Calculated properties

Compound; Symmetry; System; Method; Remark; Result; lab value
tetragonal zinc oxide; P4₂/mnm, No. 136; -; r2SCAN+D3(BJ); -; calculated energy band gap 1.23 eV; ZnO (P63mc): band gap = 3.37 eV (powder, 10 K, photoluminescence)
monoclinic Y₂ZrO₅; C2/c, No. 15; +1.5% biaxial strain parallel to (001); DFT-PBE; -; calculated energy band gap 4.12 eV; -
monoclinic trisulfur dichloride; P2₁/c, No. 14; -; r2SCAN+D3(BJ); -; formation energy from the elements -0.19 eV per atom; -
cubic YPd₃; Pm3̄m, No. 221; using the YAl₃ cell parameters; DFT (r2SCAN); -; "DOS within ~0.2 eV of E_F 0.379 states/eV per atom; mean Fermi velocity ⟨v_F⟩ 5.597 10⁵ m/s; G_H 40.55 GPa; Hill Young's modulus E_H 104.1 GPa; stiffness matrix element C11 125.1 GPa; stiffness matrix element C12 58.03 GPa"; -
orthorhombic Sr₂ZrTiO₆; Pmm2, No. 25; -; MACE-MPA-0 (machine-learned potential); -; volume 13.8 Å3/atom; -
tetragonal Tl₂SnPbI₆; P4/m, No. 83; -; PET-OMAD-S (machine-learned potential); -; "stiffness matrix element C11 22.63 GPa; stiffness matrix element C12 24.41 GPa; stiffness matrix element C13 7.42 GPa; stiffness matrix element C33 55.53 GPa; stiffness matrix element C44 4.97 GPa"; -
monoclinic SnGeSi₂O₈; Pm, No. 6; +2% biaxial strain parallel to (010); rigid-ion Morse (force field); -; volume 9.7 Å3/atom; -
ZrSnTe₄; -; two-dimensional (2D) nanosheet; HSEsol; doubtful: this k-mesh is coarse for a metal; E_vac − E_F 5.72 eV; -
Ge7Si; P3m1; -0.75% uniaxial strain along [11-20]; Tersoff (force field); without LO-TO splitting; ω_max(Γ) 426 cm-1; -
PdAu; R-3m; +2.25% biaxial strain in the (10-10) plane, other dimensions held; DFT-PBEsol; -; "DOS within ~0.2 eV of E_F 0.667 states/eV per atom; mean Fermi velocity ⟨v_F⟩ 5.067 10⁵ m/s; strain energy per atom 19.00 meV/atom; average in-plane normal stress (+ tensile, − compressive) 8.086 GPa"; -
cubic TiCo; Pm3̄m, No. 221; -1.5% biaxial strain parallel to (001); DFT (LDA); -; calculated energy band gap 0.00 eV; unstrained TiCo (Pm-3m): band gap = 0 eV (a metal, no gap)
L12 Ni₃Pd; -; -; EAM (force field); -; bulk elastic modulus 157 GPa; -
monoclinic manganese phosphorus trisulfide; C2/m, No. 12; under uniaxial strain of +1.5% in the [010] direction; rev-vdW-DF2; -; calculated energy band gap 0.98 eV; unstrained MnPS3 (monoclinic, C2/m): band gap = 3.0 eV
YGe2; P6/mmm; -; DFT-PBE; -; "N(E_F) 0.460 states/eV per atom; mean Fermi velocity ⟨v_F⟩ 7.195 10⁵ m/s"; -
monoclinic aluminum phosphate; P2₁, No. 4; -; DFT-PBE; -; "density 2.080 g/cm3; ⟨d_NN⟩ 1.568 Å; cell parameter a 5.101 Å; unit-cell edge length b 8.482 Å; lattice constant c 5.171 Å; β (conventional cell) 119.5 °"; AlPO4 (rhombohedral): density = 2.56 g/cm³ (298 K)
W₂Mo₂Se₃STe₄; -; two-dimensional (2D) nanosheet; DFT-PBEsol; doubtful; electron affinity χ 4.30 eV; -
orthorhombic ordered Zr₀.₇₅Ti₀.₂₅Se₂; Amm2, No. 38; -; DFT-PBE; doubtful; electron effective mass m* 1.30 m_0; -
monoclinic Sc₄AlInN₆; Pm, No. 6; -; DFT-PBEsol; -; "density 5.127 g/cm3; ⟨d_NN⟩ 2.185 Å; cell parameter a 5.418 Å; unit-cell edge length b 3.150 Å; lattice constant c 7.699 Å; β (conventional cell) 90.53 °"; -
trigonal Ga₄Al₂P₃As₃; P3m1, No. 156; -; DFT-PBE; -; "polycrystalline shear wave velocity 3.293 km/s; Debye temperature from elastic constants 386.7 K"; -
MnCo4; R-3m; -; MACE-MPA-0 (machine-learned potential); -; bulk elastic modulus 159 GPa; -
tetragonal lead metastannate; P4mm, No. 99; using the PbTiO₃ cell parameters; DFT (LDA); -; calculated energy band gap 1.91 eV; unstrained PbSnO3 (Fd-3m): band gap = 2.8 eV (powder, UV-vis diffuse reflectance)
monoclinic Mo₂CoS₄; C2/m, No. 12; -0.75% biaxial strain parallel to (010); MACE-MPA-0 (machine-learned potential); -; volume 15.1 Å3/atom; unstrained Mo2CoS4 (C2/m): volume = 15.82 Å³/atom (diffraction)
GaYBi2; P3m1; -; RPBE; doubtful; DOS within ~0.2 eV of E_F 0.068 states/eV per atom; -
rhombohedral Sr₂BN₂Br; R3̄m, No. 166; -; DFT-PBEsol; -; electron effective mass m* 0.37 m_0; -